First-principles data

Compound, Symmetry, Case, Theory, Remark, Computed band gap [eV], observed
Lu2S2Te, Immm, on the lattice of Sc2S2Te, r²SCAN0, -, 2.73, -
Au3 Cr1, "Pm-3m, #221", -, HSE06 hybrid DFT, not the ground state, 0.00, -
pyrite-type SiN2, -, uniaxial strain ε = +0.5% along [110], HSE06 hybrid DFT, -, 6.70, -
Fe4 Hf1 Ru1, "F-43m, #216", -, r2SCAN meta-GGA, -, 0.00, -
Ba2 La1 S3, "P-3m1, #164", -, HSE06 hybrid DFT, -, 0.00, -
zinc-blende BeSe, -, -, rev-vdW-DF2, -, 2.63, band gap 4.0 eV
Al9 Mo1 Nb2, "Fmmm, #69", -, HSE06 hybrid DFT, -, 0.00, -
MgTe, F-43m, -, revPBE0, -, 4.01, band gap 3.5 eV (quoted in the Experimental column of Table 1)
Ge1 Hf2 O8 Zr1, "I-42m, #121", -, GGA-PBEsol, -, 4.28, -
Cu1 Ni1 Pt1 Sc1, "Pmmm, #47", -, r²SCAN+SOC, -, 0.00, -
C1 Mg1 O3, "P321, #150", "+2% uniaxial deformation along [0001], cell otherwise fixed", HSE06 hybrid DFT, -, 6.86, -
wurtzite InN, P63mc, +3% uniaxial strain along [1-100], r2SCAN meta-GGA, -, 0.00, "unstrained InN (P63mc): band gap 0.7 eV (300 K, direct)"
Al2 Cu4 Ti1 Zn1, "P4/mmm, #123", -, SG4, -, 0.00, -
w-BN, P63mc, -3% uniaxial strain along [11-20], GW (G0W0@PBEsol), -, 6.47, "unstrained BN (phase not stated): band gap 6.4 eV (300 K, indirect)"
C1 Cs1 F1 O3 Pb1, "P-6m2, #187", biaxially strained by +1% in the (0001) plane, HSE06 hybrid DFT, -, 4.79, unstrained C1 Cs1 F1 O3 Pb1 (P-6m2): band gap 4.1 eV (experimental value quoted from Tran et al. 2014)
Cu3 Se2, "R32, #155", -, r²SCAN+SOC, -, 0.00, -